PBE gives Hf2ZrV in Imm2 a mean atomic volume of 20.5 Å^3/atom.
PET-OMAD-S (machine-learned potential) gives PtTl4 in Im-3m (P = 2 GPa) a mean atomic volume of 26.9 Å^3/atom.
PBE predicts that In2GaAl2N5 in R3m has a mean atomic volume of 13.0 Å^3/atom.
Experimentally, unstrained MnCO3 (R-3c) has a volume of 10.29 Å³/atom (295 K, diffraction). PBE gives rhodochrosite (MnCO3) in R-3c (biaxially strained by -1% in the (0001) plane) a mean atomic volume of 10.4 Å^3/atom.